First-principles data

AM05 predicts that a neutral missing Hf atom (next to 4 S and 2 Se) in a sheet of HfSSe (36-atom cell, from the pure elements) (remark: doubtful: it includes the strain energy of another functional's geometry) has a defect formation energy of 8.24 eV. PET-MAD-S 1.6+D3(BJ) (machine-learned potential) predicts that BaSrH3NSe6 (space group P-62c) (remark: doubtful: the cell and its end members may not have kept one structure) has an energy of mixing ΔE$_{mix}$ (reference states: Ba$_{2}$H$_{3}$NSe$_{6}$ and Sr$_{2}$H$_{3}$NSe$_{6}$, both in space group P$\bar{6}$2m) of 6.031 meV per atom. PBE gives Fe4Mn3Pt (space group P4/mmm) an average DOS within approximately ±0.4 eV of the Fermi level of 1.304 states/eV per atom, a spin polarization P close to the Fermi level of 19.04 % and a highest spin moment of any atom of 2.260 Bohr magnetons. PBE0@PBE gives neutral antisite As on the P sublattice (site 3 of 4) in monoclinic Ga$_{5}$P$_{4}$As (space group Cm) (30-atom cell) a calculated largest gap near E$_{F}$ of 2.768 eV and a calculated gap between the highest occupied and lowest unoccupied levels of 2.768 eV. In the lab, undoped Ga5P4As (alloy, F-43m) shows a band gap of 2.2 eV (300 K). PBE gives the (11$\bar{2}$0) surface plane of hexagonal HfMoN$_{2}$ (space group P$\bar{6}$m2) (8.9 Å film) an average DOS within approximately ±0.2 eV of the Fermi level of 0.617 states/eV per atom. rev-vdW-DF2 predicts that tetragonal PtPd (space group I4$_{1}$/amd) has an average DOS within approximately ±0.2 eV of the Fermi level of 1.977 states/eV per atom and a Fermi velocity averaged over the Fermi surface of 2.700 10⁵ m/s. PBEsol gives a neutral missing Sb atom in tetragonal Al$_{2}$SbAs (space group P$\bar{4}$m2) (32-atom cell, from the pure elements) a defect formation energy of 2.72 eV. r2SCAN+D3(BJ) predicts that a sheet of trigonal Hf$_{2}$SSe$_{3}$ (space group P$\bar{3}$m1) (2 layers) has a cleavage energy of 0.34 J/m^2. LDA gives a Sn substitutional on Al in trigonal GaAlAs$_{2}$ (space group P3m1) (under -0.8% of biaxial strain in the (0001) plane, 1 in 9) (remark: doubtful: it includes the strain energy of another functional's geometry) a ΔE$_{sub}$ of 1.70 eV. PBEsol gives As substituting for Te (6-fold site) in a sheet of Sb2SeTe2 (12.5% As) a thickness between the outermost atoms of 7.239 Å, an average of the 6 shortest interatomic distances from the doping site of 2.973 Å and a per-atom area change ΔA/A$_{0}$ of -1.932 %. PBE+D4 predicts that the (10-10) surface of wurtzite BP (space group P63mc) (8.3 Å film) has an EA of 4.47 eV. PBEsol predicts that the (0001) surface plane of trigonal RhPd$_{2}$ (space group P$\bar{3}$m1) (13.5 Å film) has a surface formation energy of 1.70 J/m^2.